{"compound": "LiNbO3-type lithium tantalate", "system": "ε_[0001] = -3%, uniaxial", "method": "r2SCAN", "remark": "without LO-TO splitting", "maximum zone-center phonon frequency (no LO-TO splitting) [cm^-1]": 929}
{"compound": "KFrF₂", "space_group": "R-3m", "method": "PBEsol", "remark": "without LO-TO splitting", "maximum zone-center phonon frequency (no LO-TO splitting) [cm^-1]": 238}
{"compound": "B₅N₃As₂", "space_group": "Amm2", "method": "r2SCAN", "V/N [A^3/atom]": 11}
{"compound": "SrBaNF", "space_group": "R3m", "method": "HSE06", "calculated minimum direct energy gap [eV]": 3.056}
{"compound": "NbTa₃As₄Se₄", "space_group": "Pm", "method": "r²SCAN+rVV10", "D(E) averaged from about 0.4 eV below to about 0.4 eV above E_F [states/eV per atom]": 0.501}
{"compound": "PbTa₂", "space_group": "I4/mmm", "system": "-3.6% (110) biaxial strain, out-of-plane dimension fixed", "method": "TM", "D(E) averaged from about 0.2 eV below to about 0.2 eV above E_F [states/eV per atom]": 0.386, "mean magnitude of the group velocity on the Fermi surface [10⁵ m/s]": 5.248, "strain energy [meV atom⁻¹]": 71.52, "average in-plane stress (σ_xx + σ_yy)/2 (tensile > 0) [GPa]": -18.02}
{"compound": "BiPd₄Pt", "space_group": "C2/m", "method": "LDA (VWN)", "D(E) averaged from about 0.4 eV below to about 0.4 eV above E_F [states/eV per atom]": 0.787}
{"compound": "YRuGa", "space_group": "P-6m2", "method": "r2SCAN", "V/N [A^3/atom]": 19}
{"compound": "ZnCu₂Ni", "space_group": "Fm-3m", "method": "HSE06", "formation energy per atom [eV atom⁻¹]": 0.0}
{"compound": "Al3PAs2", "space_group": "Imm2", "method": "GFN1-xTB (tight binding)", "shear modulus (VRH average) [GPa]": 31.75, "Young's modulus E in the Hill approximation [GPa]": 82.49, "ν_VRH": 0.299, "Vickers hardness (empirical model) [GPa]": 4.794, "longitudinal wave speed c_L in a polycrystal [km s⁻¹]": 5.733, "speed of sound (shear waves, polycrystal) [km s⁻¹]": 3.070}
{"compound": "Cd2MnS3", "space_group": "P63mc", "method": "r²SCAN+rVV10", "remark": "not the ground state", "net spin moment [μB/atom]": 0.8}
{"compound": "D022 NbPd3", "space_group": "I4/mmm", "method": "r2SCAN", "remark": "without LO-TO splitting", "maximum zone-center phonon frequency (no LO-TO splitting) [cm^-1]": 207}
{"compound": "AuPtCa₂", "space_group": "P4/mmm", "method": "SCAN", "calculated bandgap [eV]": 0.0}
{"compound": "InCr₂Sc₆S₃", "space_group": "C2/m", "method": "HSE06", "remark": "not the ground state", "D(E) averaged from about 0.4 eV below to about 0.4 eV above E_F [states/eV per atom]": 0.479, "spin polarization near the Fermi level [%]": -2.67, "maximum site-projected spin moment [μ_B]": 4.301}
{"compound": "V2HfWS8", "space_group": "Pmm2", "method": "HSE06+D3(BJ)", "formation energy per atom [eV atom⁻¹]": -1.1}
{"compound": "SrZnO2", "space_group": "R-3m", "system": "+2.4% biaxial strain in the (0001) plane", "method": "HSE06", "a-axis lattice constant [angstrom]": 3.920, "lattice constant c [angstrom]": 17.81, "crystal density [g/cc]": 3.889, "mean nearest-neighbor separation [angstrom]": 1.958, "d_min(Zn–first shell) [angstrom]": 1.754, "maximum first-shell bond length around zinc [angstrom]": 1.754}
{"compound": "RhPd₃Bi₈", "space_group": "C2/m", "method": "PBEsol", "formation energy per atom [eV atom⁻¹]": -0.2}
{"compound": "wurtzite indium arsenide", "space_group": "P6₃mc", "system": "ε_[0001] = +0.8%, uniaxial", "method": "HSE06", "V/N [A^3/atom]": 29, "measured": "unstrained InAs (F-43m): volume 27.79 Å³/atom (diffraction)"}
{"compound": "Pd₅YSi", "space_group": "P4/mmm", "method": "r²SCAN+rVV10", "V/N [A^3/atom]": 16}
{"compound": "In₃RhIr₂Mg₃", "space_group": "P-62m", "method": "LDA", "formation energy per atom [eV atom⁻¹]": -0.3}
{"compound": "BiOsNb", "space_group": "F-43m", "method": "PBEsol", "remark": "doubtful: the gap is so narrow that the bands may be inverted", "average electron effective mass [m0]": 0.31}
{"compound": "MoCs₂Cl₅", "space_group": "P4/mmm", "method": "PBEsol+SOC", "remark": "not the ground state", "maximum site-projected spin moment [μ_B]": 2.385, "max. abs. orbital moment on a single atom [μ_B]": 0.067}
{"compound": "CuWTi", "space_group": "P4/nmm", "system": "(110) biaxial strain, ε = +3.6%", "method": "PET-MAD-S 1.6 (machine-learned potential)", "V/N [A^3/atom]": 15}
{"compound": "dizirconium carbide", "space_group": "R-3m", "method": "r2SCAN", "a-axis lattice constant [angstrom]": 3.339, "lattice constant c [angstrom]": 16.16, "crystal density [g/cc]": 6.208, "mean nearest-neighbor separation [angstrom]": 2.299}